Relaxed structures from a DFT study of interstitial Li in As2Se3 (C2/m)

They can include metastable forms and reference structures, such as a clean host or a free molecule. Learned potentials proposed many of the starting structures, and made any amorphous part.

A periodic cell (As20LiSe30, charge -1), relaxed in r2SCAN+rVV10 with forces of up to 0.17 eV/Å left:
51
Lattice="-0.8078 0 9.4708 6.8407 -9.333 0.0162 6.8407 9.333 0.0162" pbc="T T T"
Se 4.996 5.64 0.24
Se 5.121 -1.887 0.341
Se 11.821 -0.046 0.263
Se 5.048 -5.742 0.415
Se 5.078 1.993 0.407
As 2.813 -1.871 1.421
As 2.8 1.906 1.376
As 9.615 3.676 1.41
As 9.593 -3.626 1.543
As 9.563 -0.118 1.529
Se 7.23 7.462 2.723
Se 7.135 -7.516 2.796
Se 7.113 3.772 2.803
Se 7.164 -3.74 2.913
Se 7.147 -0.029 2.911
Se 10.635 -1.872 3.017
Se 3.564 -3.73 3.215
Se 3.572 -0.034 3.216
Se 10.32 1.893 3.311
Se 3.509 3.686 3.315
As 1.332 -0.016 4.094
As 8.168 5.6 4.115
As 8.081 -5.65 4.211
As 8.061 1.891 4.207
As 8.02 -1.882 4.476
As 11.432 0.064 5.325
As 4.581 5.507 5.282
As 5.665 -1.89 5.37
As 4.864 -5.553 5.467
As 4.871 1.802 5.462
Se 9.227 -3.801 6.283
Se 9.224 0.048 6.282
Se 2.62 1.77 6.292
Se 9.445 3.807 6.301
Se 2.714 -1.878 6.467
Se 5.473 7.46 6.611
Se 5.745 -7.51 6.708
Se 5.761 3.76 6.686
Se 5.959 -3.783 6.905
Se 5.95 0.002 6.906
Li 7.518 7.494 7.777
As 3.371 -3.649 8.14
As 3.398 -0.124 8.127
As 10.038 -1.874 8.23
As 10.126 1.893 8.319
As 3.312 3.684 8.297
Se 7.876 -5.687 9.263
Se 1.092 0.017 9.293
Se 7.848 1.927 9.268
Se 7.921 5.576 9.284
Se 7.769 -1.89 9.395

A periodic cell (As20LiSe30, charge -1), relaxed in r2SCAN+rVV10 with forces of up to 0.15 eV/Å left:
51
Lattice="-0.8078 0 9.4708 6.8407 -9.333 0.0162 6.8407 9.333 0.0162" pbc="T T T"
Se 11.923 0.065 0.333
Se 5.135 5.644 0.32
Se 5.028 -5.558 0.41
Se 5.024 -1.839 0.485
Se 5.084 1.909 0.455
As 9.661 -3.687 1.29
As 2.68 -1.819 1.3
As 9.638 0.055 1.331
As 2.597 1.883 1.443
As 9.407 3.804 1.407
Se 6.837 7.482 2.337
Se 7.03 -7.159 2.628
Se 7.125 -3.523 2.628
Se 6.993 3.558 2.563
Se 7.11 -0.007 2.701
Se 3.262 -3.656 3.205
Se 3.441 3.764 3.236
Se 10.366 -1.804 3.302
Se 3.255 -0.111 3.278
Se 10.257 1.962 3.256
As 7.969 -5.401 3.951
As 7.948 1.922 4.009
As 7.824 5.978 3.965
As 8.074 -1.78 4.087
As 1.182 -0.901 4.272
Li 0.688 1.465 4.952
As 11.581 0.02 5.367
As 4.931 1.862 5.434
As 4.813 5.6 5.388
As 4.886 -5.503 5.47
As 4.929 -1.817 5.562
Se 9.478 -3.722 6.363
Se 9.427 0.046 6.361
Se 2.723 1.878 6.397
Se 9.487 3.822 6.355
Se 2.741 -1.798 6.508
Se 5.837 -7.386 6.747
Se 5.887 3.726 6.72
Se 5.801 7.516 6.699
Se 5.909 -3.711 6.849
Se 5.943 0.078 6.809
As 10.253 -1.825 8.151
As 10.181 1.988 8.235
As 3.4 -3.75 8.292
As 3.447 0.066 8.32
As 3.47 3.716 8.265
Se 1.07 0.074 9.136
Se 7.882 5.604 9.126
Se 7.979 -5.547 9.216
Se 7.953 -1.827 9.197
Se 7.914 1.867 9.179

A periodic cell (As20LiSe30, charge +1), relaxed in HSE06:
51
Lattice="-0.8078 0 9.4708 6.8407 -9.333 0.0162 6.8407 9.333 0.0162" pbc="T T T"
Li 6.846 -3.734 0.053
Se 4.947 -5.605 0.299
Se 4.948 -1.857 0.3
Se 11.843 0.014 0.298
Se 4.999 1.855 0.282
Se 5.061 5.599 0.296
As 2.661 -1.87 1.349
As 9.552 0.026 1.331
As 2.709 1.843 1.315
As 9.689 -3.732 1.378
As 9.501 3.74 1.364
Se 7.1 -7.45 2.728
Se 7.101 -0.017 2.725
Se 7.077 3.727 2.736
Se 7.077 7.473 2.737
Se 7.09 -3.733 2.774
Se 3.416 -3.734 3.196
Se 10.325 -1.867 3.217
Se 3.426 -0.014 3.197
Se 10.267 1.879 3.216
Se 3.483 3.731 3.199
As 8.093 -5.612 4.072
As 8.093 -1.855 4.07
As 1.199 0.009 4.056
As 8.037 1.856 4.069
As 8.038 5.6 4.092
As 4.781 -5.609 5.437
As 4.783 -1.858 5.438
As 11.68 0.011 5.448
As 4.84 1.855 5.435
As 4.835 5.6 5.412
Se 9.458 -3.732 6.308
Se 2.55 -1.864 6.286
Se 9.451 -0.013 6.308
Se 2.61 1.88 6.29
Se 9.389 3.731 6.304
Se 5.776 -3.734 6.746
Se 5.775 -7.45 6.777
Se 5.775 -0.018 6.781
Se 5.798 3.727 6.769
Se 5.799 7.472 6.766
As 3.191 -3.736 8.127
As 3.371 3.734 8.138
As 10.215 -1.87 8.155
As 3.322 0.023 8.17
As 10.163 1.841 8.184
Se 7.925 -5.612 9.201
Se 7.928 -1.856 9.201
Se 1.032 0.009 9.204
Se 7.874 1.853 9.22
Se 7.813 5.598 9.212

A periodic cell (As20LiSe30, net moment 1 μB), relaxed in HSE06:
51
Lattice="-0.8078 0 9.4708 6.8407 -9.333 0.0162 6.8407 9.333 0.0162" pbc="T T T"
Se 5.159 -1.867 0.114
Se 5.004 -5.626 0.226
Se 5.004 1.896 0.228
Se 11.739 0.04 0.314
Se 4.9 5.563 0.296
As 2.729 1.9 1.208
As 9.569 3.701 1.22
As 2.86 -1.867 1.303
As 9.501 -3.629 1.389
As 9.501 -0.103 1.391
Li 5.336 7.467 1.779
Se 6.906 -3.744 2.719
Se 6.903 0.011 2.719
Se 7.135 -7.482 2.806
Se 7.135 3.747 2.806
Se 7.442 7.465 2.845
Se 10.107 -1.866 3.073
Se 10.233 1.764 3.223
Se 3.393 3.833 3.205
Se 3.601 -3.798 3.301
Se 3.6 0.063 3.303
As 8.013 -5.559 4.08
As 8.012 1.824 4.08
As 7.303 -1.867 4.191
As 1.396 0.089 4.183
As 8.238 5.507 4.199
As 4.776 -1.866 5.223
As 4.792 -5.648 5.317
As 4.79 1.912 5.319
As 11.597 -0.018 5.444
As 4.758 5.616 5.43
Se 2.566 1.915 6.226
Se 9.409 3.685 6.241
Se 9.361 -3.697 6.324
Se 9.359 -0.035 6.325
Se 2.472 -1.867 6.373
Se 5.723 -3.748 6.637
Se 5.723 0.013 6.638
Se 5.741 -7.509 6.719
Se 5.74 3.774 6.722
Se 5.722 7.467 6.783
As 3.376 -3.67 8.079
As 10.07 -1.869 8.146
As 3.372 -0.068 8.078
As 10.062 1.927 8.102
As 3.223 3.667 8.089
Se 7.826 -5.762 9.121
Se 7.826 2.027 9.116
Se 7.81 -1.869 9.152
Se 1.086 -0.085 9.272
Se 7.927 5.682 9.287

A periodic cell (As20LiSe30, charge -1), relaxed in HSE06 with forces of up to 0.12 eV/Å left:
51
Lattice="-0.8078 0 9.4708 6.8407 -9.333 0.0162 6.8407 9.333 0.0162" pbc="T T T"
Li 6.803 -3.678 0.121
Se 4.983 -5.633 0.24
Se 4.9 1.862 0.208
Se 4.929 5.595 0.204
Se 11.763 -0.118 0.319
Se 4.959 -1.726 0.39
As 9.482 0.016 1.234
As 2.655 -1.908 1.266
As 9.562 3.718 1.396
As 9.666 -3.899 1.529
As 2.701 1.942 1.456
Se 7.162 3.72 2.685
Se 7.046 0.004 2.795
Se 7.055 7.432 2.785
Se 7.055 -7.477 2.87
Se 7.019 -3.754 2.912
Se 3.709 3.704 2.946
Se 10.313 1.861 3.134
Se 3.479 -3.765 3.165
Se 10.274 -1.901 3.273
Se 3.411 0.006 3.273
As 8.106 1.851 4.044
As 8.052 -1.855 4.138
As 1.192 -0.041 4.138
As 8.102 5.586 4.06
As 7.81 -5.64 4.372
As 5.461 -5.637 5.26
As 4.728 -1.886 5.372
As 11.633 -0.001 5.406
As 4.599 1.841 5.384
As 4.602 5.594 5.365
Se 2.503 -1.954 6.215
Se 9.389 0.07 6.205
Se 9.227 -3.736 6.273
Se 2.382 1.84 6.283
Se 9.259 3.712 6.465
Se 5.836 -3.709 6.713
Se 5.685 0.007 6.657
Se 5.566 3.721 6.734
Se 5.69 7.427 6.678
Se 5.822 -7.514 6.776
As 3.127 -3.908 7.993
As 10.049 1.964 8.007
As 3.188 3.722 8.094
As 10.065 -1.847 8.253
As 3.238 -0.042 8.264
Se 7.764 -1.729 9.101
Se 0.971 -0.102 9.193
Se 7.846 1.865 9.223
Se 7.821 5.593 9.231
Se 7.777 -5.648 9.282

A periodic cell (As20LiSe30, charge +1), relaxed in DD-RSH-CAM:
51
Lattice="-0.8078 0 9.4708 6.8407 -9.333 0.0162 6.8407 9.333 0.0162" pbc="T T T"
Li 6.846 -3.734 0.054
Se 4.951 -5.603 0.298
Se 4.951 -1.859 0.299
Se 11.85 0.014 0.296
Se 5.006 1.855 0.28
Se 5.069 5.599 0.294
As 9.549 0.024 1.333
As 2.705 1.845 1.318
As 9.686 -3.732 1.378
As 2.654 -1.87 1.351
As 9.493 3.739 1.366
Se 7.106 -7.449 2.728
Se 7.107 -0.019 2.725
Se 7.08 3.727 2.736
Se 7.08 7.472 2.738
Se 7.098 -3.733 2.775
Se 3.422 -3.734 3.202
Se 10.333 -1.865 3.223
Se 3.433 -0.013 3.202
Se 10.273 1.879 3.221
Se 3.491 3.729 3.205
As 8.097 -5.613 4.085
As 8.097 -1.855 4.084
As 1.201 0.01 4.067
As 8.039 1.855 4.081
As 8.041 5.6 4.105
As 4.778 -5.609 5.423
As 4.78 -1.857 5.424
As 11.678 0.012 5.437
As 4.838 1.854 5.424
As 4.832 5.6 5.399
Se 9.452 -3.732 6.303
Se 2.542 -1.862 6.279
Se 9.445 -0.012 6.303
Se 2.604 1.879 6.284
Se 9.382 3.729 6.298
Se 5.769 -3.733 6.745
Se 5.77 -7.448 6.777
Se 5.77 -0.019 6.781
Se 5.795 3.727 6.768
Se 5.796 7.472 6.766
As 3.195 -3.736 8.127
As 3.379 3.735 8.136
As 10.223 -1.87 8.153
As 3.326 0.022 8.167
As 10.167 1.842 8.181
Se 7.922 -5.611 9.202
Se 7.925 -1.858 9.202
Se 1.025 0.009 9.206
Se 7.867 1.853 9.222
Se 7.805 5.598 9.214

A periodic cell (As20LiSe30, net moment 1 μB), relaxed in DD-RSH-CAM:
51
Lattice="-0.8078 0 9.4708 6.8407 -9.333 0.0162 6.8407 9.333 0.0162" pbc="T T T"
Se 5.142 -1.867 0.128
Se 5.004 -5.626 0.224
Se 5.004 1.896 0.226
Se 11.751 0.029 0.306
Se 4.912 5.574 0.29
As 2.725 1.891 1.228
As 9.565 3.71 1.24
As 2.854 -1.867 1.312
As 9.487 -3.64 1.389
As 9.486 -0.094 1.39
Li 5.328 7.468 1.794
Se 6.911 -3.754 2.689
Se 6.909 0.02 2.689
Se 7.135 -7.491 2.812
Se 7.136 3.756 2.812
Se 7.442 7.465 2.861
Se 10.106 -1.866 3.1
Se 10.247 1.769 3.222
Se 3.407 3.829 3.204
Se 3.613 -3.792 3.291
Se 3.612 0.056 3.294
As 8.02 -5.568 4.084
As 8.019 1.834 4.084
As 7.334 -1.867 4.164
As 1.409 0.083 4.205
As 8.252 5.514 4.221
As 4.781 -1.867 5.207
As 4.785 -5.649 5.313
As 4.783 1.915 5.314
As 11.594 -0.014 5.431
As 4.755 5.612 5.417
Se 2.556 1.908 6.227
Se 9.399 3.692 6.242
Se 9.35 -3.701 6.313
Se 9.349 -0.032 6.315
Se 2.46 -1.866 6.36
Se 5.717 -3.749 6.633
Se 5.715 0.015 6.632
Se 5.733 -7.507 6.728
Se 5.733 3.772 6.732
Se 5.717 7.467 6.78
As 3.372 -3.675 8.074
As 10.082 -1.869 8.137
As 3.369 -0.062 8.073
As 10.071 1.91 8.104
As 3.233 3.686 8.089
Se 7.823 -5.744 9.142
Se 7.822 2.009 9.138
Se 7.808 -1.869 9.162
Se 1.084 -0.078 9.263
Se 7.926 5.675 9.278

A periodic cell (As20LiSe30, charge -1), relaxed in DD-RSH-CAM:
51
Lattice="-0.8078 0 9.4708 6.8407 -9.333 0.0162 6.8407 9.333 0.0162" pbc="T T T"
Li 6.802 -3.684 0.132
Se 4.982 -5.631 0.244
Se 4.905 1.864 0.204
Se 4.937 5.591 0.204
Se 11.769 -0.105 0.311
Se 4.965 -1.735 0.378
As 9.477 0.021 1.247
As 2.653 -1.917 1.275
As 9.541 3.718 1.387
As 9.661 -3.898 1.529
As 2.69 1.935 1.452
Se 7.161 3.722 2.691
Se 7.059 0.001 2.784
Se 7.069 7.432 2.784
Se 7.072 -7.469 2.878
Se 7.038 -3.76 2.911
Se 3.721 3.706 2.955
Se 10.311 1.857 3.136
Se 3.477 -3.757 3.164
Se 10.28 -1.898 3.273
Se 3.411 0.003 3.268
As 1.193 -0.04 4.149
As 8.102 1.852 4.059
As 8.099 5.582 4.083
As 8.055 -1.853 4.151
As 7.846 -5.641 4.4
As 5.451 -5.64 5.254
As 4.596 5.589 5.339
As 4.717 -1.886 5.357
As 11.63 -0.002 5.395
As 4.595 1.842 5.364
Se 2.49 -1.953 6.221
Se 9.387 0.074 6.217
Se 9.222 -3.735 6.266
Se 2.377 1.841 6.277
Se 9.256 3.711 6.446
Se 5.835 -3.709 6.723
Se 5.67 0.005 6.659
Se 5.566 3.721 6.717
Se 5.677 7.426 6.675
Se 5.819 -7.513 6.79
As 3.133 -3.915 7.986
As 10.06 1.967 8.014
As 3.207 3.723 8.095
As 10.063 -1.848 8.242
As 3.241 -0.043 8.252
Se 7.756 -1.739 9.112
Se 0.966 -0.087 9.201
Se 7.834 1.874 9.222
Se 7.808 5.585 9.223
Se 7.784 -5.641 9.282
